Simulation summary

With MACE-MPA-0 (machine-learned potential), we obtain for Li2SeO3 (space group Cc) a bulk modulus B of 51 GPa.

With PET-OMat-S (machine-learned potential), we obtain for Ge<sub>2</sub>SSe (space group R-3m, rhombohedral) a bulk modulus B of 58 GPa.

In the lab, unstrained SnO2 (rutile, P42/mnm) shows a bulk modulus of 211.73 GPa (298 K, isothermal, Hill average from single-crystal constants, ultrasonic pulse). Calculations on fluorite-type tin dioxide (space group Fm-3m, cubic) (on the lattice of ZrO2) with PET-OMat-S (machine-learned potential) yield a bulk modulus B of 207 GPa.

When TiAl3 (I4/mmm) is measured, the bulk modulus is 97 GPa (ultrasonic pulse echo). With SevenNet-0 (machine-learned potential), we obtain for L12 titanium trialuminide a bulk modulus B of 96 GPa.

Calculations on Pb2SnSe3 (space group P-3m1) with PBEsol yield a bulk modulus B of 56 GPa.

With MACE-MPA-0 (machine-learned potential), we obtain for intermetallic ThIr<sub>2</sub> (space group Fd-3m, cubic) a bulk modulus B of 211 GPa.

Calculations on Ta3Nb3Zn4 (space group Amm2) with MACE-MPA-0 (machine-learned potential) yield a bulk modulus B of 160 GPa.

Calculations on SnSi<sub>7</sub> (tin silicide) (space group P-4m2, tetragonal) with PBEsol yield a bulk modulus B of 82 GPa.

With PET-OMAD-S (machine-learned potential), we obtain for Ti<sub>3</sub>CN<sub>2</sub> (space group P-3m1, trigonal) a bulk modulus B of 264 GPa.

Calculations on HgZnSe<sub>2</sub> (mercury zinc selenide) (space group P3m1, trigonal) with MACE-MPA-0+D3(BJ) (machine-learned potential) yield a bulk modulus B of 53 GPa.

Calculations on ZrTi<sub>3</sub>Si<sub>2</sub>Ge<sub>2</sub> (space group Pm, monoclinic) with PET-OMat-S (machine-learned potential) yield a bulk modulus B of 133 GPa.

With MACE-MPA-0 (machine-learned potential), we obtain for SnHgS2 (space group P4/mmm) a bulk modulus B of 53 GPa.

With PET-OMat-S (machine-learned potential), we obtain for Eu<sub>2</sub>STe (space group P4/mmm, tetragonal) a bulk modulus B of 41 GPa.

With r2SCAN, we obtain for LiCa2Ga (space group Fm-3m) a bulk modulus B of 31 GPa.

Calculations on In<sub>3</sub>Al<sub>3</sub>P<sub>4</sub>As<sub>2</sub> (space group Cm, monoclinic) with PET-OMat-S+D3(BJ) (machine-learned potential) yield a bulk modulus B of 71 GPa.

With MACE-MPA-0 (machine-learned potential), we obtain for Pb<sub>4</sub>SSe<sub>3</sub> (space group Pmmm, orthorhombic) a bulk modulus B of 45 GPa.

Measurements on Mg (hexagonal, P63/mmc) find a bulk modulus of 34.6 GPa (single crystal, from elastic constants). Calculations on fcc magnesium with PBE yield a bulk modulus B of 36 GPa.

As measured, Si (R-3) has a bulk modulus of 108 GPa (Si-XII (r8), pressure derivative fixed at 5, compression). With PBEsol, we obtain for R8 silicon a bulk modulus B of 86 GPa.

With SevenNet-l3i5 (machine-learned potential), we obtain for KBiF4 (space group Cmmm, No. 65) a bulk modulus B of 27 GPa.

Experimentally, Mn2SiO4 (Pnma) has a bulk modulus of 129.8 GPa (single crystal, 295 K, Brillouin spectroscopy). Calculations on Mn2SiO4 (space group Fd-3m) with rigid-ion Morse (force field) (remark: not the ground state) yield a bulk modulus B of 151 GPa.

With revPBE, we obtain for FeMo (space group Pm-3m) a bulk modulus B of 209 GPa.

With PBEsol, we obtain for ZrMo<sub>3</sub>N<sub>4</sub> (zirconium molybdenum nitride) (space group P-6m2, hexagonal) (P3m1 order with 6% unlike pairs) a bulk modulus B of 338 GPa.

With SevenNet-l3i5 (machine-learned potential), we obtain for TiIr<sub>2</sub>NiSi<sub>4</sub> (titanium iridium nickel silicide) (space group Pm, monoclinic) (remark: doubtful: it relaxed to a cell whose proportions differ from the given one's by over 8%) a bulk modulus B of 206 GPa.

With PET-OMat-S (machine-learned potential), we obtain for intermetallic TiTaRuCo (space group Pmmm, orthorhombic) a bulk modulus B of 207 GPa.